| Crystal | Space group | experimental value | Theory | Remark | Net magnetic moment [μB/atom] |
|---|---|---|---|---|---|
| La₅Ru₂ | No. 15 | - | r2SCAN | - | 0.00 |
| SrAg₄Ga₈ | No. 139 | - | r2SCAN | - | 0.00 |
| KCr(PO₄)F | No. 33 | - | r2SCAN+U | the magnetic order is undecided | 0.38 |
| Mg₂In | No. 189 | - | r2SCAN | - | 0.00 |
| Sc₃HfN₄ | No. 65 | - | r2SCAN | - | 0.00 |
| C15 ScIr₂ | - | - | r2SCAN | - | 0.00 |
| ZrSn₂S₄ | No. 55 | - | r2SCAN+rVV10 | - | 0.00 |
| V₂O(PO₄) | No. 141 | VP0.5O2.5 (alloy, C2/c): saturation moment per atom 0.0675 μB (2 K, magnetisation) | r2SCAN | - | 0.62 |
| PrCuSe₂ | No. 14 | - | r2SCAN | 4f moments left out | 0.00 |
| Hf2CS MAX phase | P63/mmc | - | r2SCAN | - | 0.00 |
| HfCu4Au | F-43m | - | r2SCAN | - | 0.00 |
| CaMgZnP₂ | No. 156 | - | r2SCAN | - | 0.00 |
| Pt3SnBi5 | P31m | - | r2SCAN | - | 0.00 |
| Mg₃Ag₂ | No. 139 | - | r2SCAN+rVV10 | - | 0.00 |
| Hf₂ZrAs | No. 86 | - | r2SCAN | - | 0.00 |
| cubic MoF₆ | No. 229 | - | HSE06+D3 | - | 0.00 |